Simulation summary

[HSE06 hybrid DFT] Nb₆WPt (No. 139), (100) facet, 4.6-Å-thick slab (remark: doubtful: it includes the strain energy of another functional's geometry): E_surf = 2.48 J m-2
[PBEsol+DMFT] RuIr₂Co (No. 139): highest long-lived on-site d-electron moment in the paramagnetic (PM) phase = 0.390 μB, maximum equal-time d-shell moment = 1.561 μB, quasiparticle mass enhancement 1/Z = 1.310
[PET-OMat-S (machine-learned potential)] FeSbTe (No. 62) (remark: not the ground state): volume = 29.3 A^3/atom
[vdW-DF-C09] ZnIn₂Se₄ (No. 111): computed electronic band gap = 0.92 eV [expt.: ZnIn2Se4 (I-4): band gap = 1.82 eV]
[HSE06 hybrid DFT] NaLiTe (No. 62), (010) facet, 6.8-Å-thick slab: avg. NN distance rNN = 2.831 Å, distance between the top and bottom atomic planes of the slab = 4.756 Å, shortest interatomic distance d_min = 2.694 Å
[HSE06 hybrid DFT] YScAsTe (No. 8): density of states within about 0.4 eV of the Fermi energy = 0.353 states/eV per atom, formation energy referenced to the R3̄m phases of Sc₂AsTe and Y₂AsTe = 16.15 meV per atom
[r2SCAN meta-GGA] Cd₂SnO₄ (No. 12), neutral vacant cadmium site, 28-atom simulation cell, with respect to the elemental phases (remark: doubtful: it includes the strain energy of another functional's geometry): ΔEf = 5.24 eV
[rMS-RPBEl] Y₂NiIn, (110) surface slab, ~7 Å thick, indexed on the ordered crystal's axes, outermost In replaced by Ga: density of states within about 0.2 eV of the Fermi energy = 0.751 states/eV per atom
[HSE06 hybrid DFT] CoPd₅HfGe₄ (No. 38) (remark: doubtful: the cell and its end members may not have kept one structure): formation energy referenced to the P6̄m2 phases of Co₆HfGe₄ and Pd₆HfGe₄ = 24.30 meV per atom
[r2SCAN meta-GGA] Cd₂ZnO₃ (No. 44), gallium dopant on a cadmium site, 1 out of 10: a = 3.424 Å, b-axis lattice constant = 10.36 Å, length of lattice vector c = 4.842 Å, mean distance between the dopant and its 4 nearest neighbours = 1.875 Å, change in cell volume per atom = -2.047 %
[SevenNet-l3i5+D3(BJ) (machine-learned potential)] Sr₆TiO₈ (No. 225): E_f = -2.91 eV/atom
[r2SCAN meta-GGA] Mn₅NiS₈ (No. 119), iron dopant on a manganese site (4-fold site), 1 out of 10: density of states within about 0.4 eV of the Fermi energy = 0.388 states/eV per atom, spin polarization around the Fermi energy = 91.89 %, net magnetic moment of the simulation cell (spin only) = 19 μB, largest on-site spin moment = 4.085 μB
[PBEsol+SOC] KBaVF₆ (No. 156): largest on-site spin moment = 1.817 μB, maximum absolute site-resolved orbital moment m_orb = 0.032 μB
[HSE06 hybrid DFT] Nb₂NiAl₃ (No. 194), (101̄0) facet, 8.9-Å-thick slab: computed electronic band gap = 0.00 eV
[r2SCAN meta-GGA] Co₃Ag₂Al₃ (No. 5): density of states within about 0.4 eV of the Fermi energy = 0.443 states/eV per atom, spin polarization around the Fermi energy = -31.27 %, largest on-site spin moment = 1.552 μB
[PET-MAD-S 1.6 (machine-learned potential)] InGaAs₂ (No. 115), (100) facet, 18.7-Å-thick slab: E_surf = 0.60 J m-2
[DFT (PBEsol)] Sr₃InRhO₆ (No. 167), nickel dopant on a rhodium site, 1 out of 4: ΔE_sub = 0.54 eV
[DD-RSH-CAM] AgCN₄H₄ (No. 2), neutral vacant hydrogen site (site 4 of 4), 40-atom supercell (remark: doubtful: differences from other cells or methods may come from unequal k-meshes, smearings or other settings): largest on-site spin moment = 0.206 μB
[PET-OMAD-S (machine-learned potential)] CaAl₂Si₂ (No. 194), neutral vacant silicon site, 30-atom simulation cell, with respect to the elemental phases: ΔEf = 1.49 eV
[r2SCAN+SOC] Lu₂CAt₂ (No. 164), freestanding sheet, 2-layer stack (remark: doubtful): WF = 3.85 eV
[HSE06 hybrid DFT] HfNi₂Si₂ (No. 139), bismuth dopant on a nickel site, 1 out of 10: ΔE_sub = 5.57 eV
[HSE06 hybrid DFT] Mg3BN3 (P63/mmc): computed widest band gap in the vicinity of the Fermi level = 2.508 eV, computed HOMO-LUMO gap = 2.508 eV
[PBE0@PBE] W2SnS4Se2, neutral W vacancy (next to 3 S and 3 Se) in a sheet, 27-atom cell (remark: doubtful): valence band maximum below the vacuum level = 6.15 eV
[r2SCAN meta-GGA] Na₂AgPO₄ (No. 121), (100) facet, 9.6-Å-thick slab: E_surf = 0.82 J m-2
[HSE06 hybrid DFT] In₅N₃P₂ (No. 160), neutral vacant nitrogen site (site 1 of 3), 30-atom supercell: density of states within about 0.4 eV of the Fermi energy = 0.123 states/eV per atom
[HSE06 hybrid DFT] In₄Ga₃AlSb₈ (No. 6), silicon dopant on a gallium site (site 1 of 3), 1 out of 6 (remark: doubtful: it includes the strain energy of another functional's geometry): ΔE_sub = 1.63 eV
[r2SCAN meta-GGA] ZrP2O7 (Pnnm), (001) surface, 5.4 Å film: avg. NN distance rNN = 1.562 Å, distance between the top and bottom atomic planes of the slab = 6.163 Å, shortest interatomic distance d_min = 1.446 Å
[DFT-LDA] La₄GeAsS₂ (No. 10), neutral vacant lanthanum site (next to 1 As, 2 Ge and 3 S), 32-atom simulation cell, with respect to the elemental phases (remark: doubtful: it includes the strain energy of another functional's geometry): ΔEf = 4.89 eV
[DFT (PBEsol)] Hf₂Mo₃Si₄ (No. 14), (010) facet, 13.4-Å-thick slab: computed electronic band gap = 0.00 eV
[r2SCAN meta-GGA] Zr₄Sn₂CN (No. 164), neutral vacant zirconium site (next to 3 N), 32-atom simulation cell, with respect to the elemental phases (remark: doubtful): ΔEf = 2.54 eV
[HSE06 hybrid DFT] Cu₂CdO₄ (No. 88), chlorine dopant on an oxygen site, 1 out of 16: computed widest band gap in the vicinity of the Fermi level = 1.403 eV, computed HOMO-LUMO gap = 0.000 eV
[DFT-LDA] NiBiTe (No. 156), (112̄0) facet, 16.0-Å-thick slab: density of states within about 0.2 eV of the Fermi energy = 0.483 states/eV per atom